First-principles data

Calculations on a nanosheet of Si3H with GGA-PBEsol yield a cell parameter a of 3.847 Å and a thickness t measured between outermost atomic centres of 10.02 Å.
With GGA-PBEsol, we obtain for the (111) surface of manganese metal [Fm-3m] (6.1 Å film) (remark: doubtful) a calculated band gap of 0.0 eV. When bulk Mn (phase not stated) is measured, the band gap is 0 eV (a metal, no gap).
With PET-OMAD-S (machine-learned potential), we obtain for palladium monosilicide [Pmmn] a volume of 14 Å^3/atom. When PdSi (Pnma) is measured, the volume is 14.51 Å³/atom (diffraction).
Calculations on the (11-20) surface of ordered Ga0.5Al0.5P [R3m] (5.8 Å film) with GGA-PBE (remark: doubtful: it includes the strain energy of another functional's geometry) yield a γ_surf of 0.9 J/m2.